crystal  symmetry  system  experimental value  method  remark  result
Ru₂TaTi  P4/mmm, no. 123  -  -  DFT (LDA)  doubtful  density of states within about 0.2 eV of the Fermi level 0.904 states/eV per atom
ordered MoSe₀.₅Te₁.₅  P3m1, no. 156  -0.75% biaxial strain in the (0001) plane  -  PBE+D3(BJ)  -  volume 23 Å³/atom
ordered Cs₀.₅Rb₀.₅BiF₄  P2/m, no. 10  +1% biaxial strain in the (010) plane, other dimensions held  -  DFT-PBEsol  -  energy relative to the unstrained cell 1.183 meV/atom; mean in-plane stress, positive in tension 0.976 GPa
CrN₂W  Pmm2, no. 25  -1% uniaxial strain along [010]  -  DFT-PBEsol  -  longest distance from N to its first shell of neighbours 2.125 Å; mean transverse strain 0.203 %
TiW  Cmmm  -2% biaxial strain in the (001) plane  -  PET-OMat-S (machine-learned potential)  -  energy relative to the unstrained cell 9.690 meV/atom; mean in-plane stress, positive in tension -5.102 GPa
ordered W₀.₅Mo₀.₅S₂  Pmma, no. 51  at 2 GPa  -  PBE+D3(BJ)  -  lattice constant a 11.84 Å; lattice constant b 3.136 Å; lattice constant c 5.431 Å; density 6.722 g/cm³; mean distance to the nearest neighbour 2.396 Å
N₄Sn₃  P31c, no. 159  -  N4Sn3 (γ, spinel, Fd-3m): band gap = 1.55 eV  DFT-r2SCAN  -  theoretical smallest direct gap 0.713 eV
c-AsB  -  at 3 GPa  AsB (F-43m) at ambient pressure: volume = 13.63 Å³/atom (diffraction)  PBE+D3(BJ)  -  volume 13 Å³/atom
F₁₂MnPd₃Rb₄  Cmmm, no. 65  -  -  DFT-r2SCAN  -  largest spin moment on one atom 4.490 μB
27R-SiC  R3m  -  SiC (phase not stated): formation enthalpy = -65.3 kJ/mol, or -0.338 eV/atom (298 K, marked uncertain)  DFT-PBEsol  -  formation energy -0.3 eV/atom
NbAs  Fm-3m  -  NbAs (tetragonal, I41md): density = 7.93 g/cm³  DFT-PBEsol  -  density 7.862 g/cm³; mean distance to the nearest neighbour 2.607 Å; lattice constant a 5.215 Å; mean distance from the As site to its 6 nearest neighbours 2.607 Å
AsBrNa₄  I4/mmm, no. 139  -1% biaxial strain in the (001) plane  -  DFT (LDA)  -  volume 26 Å³/atom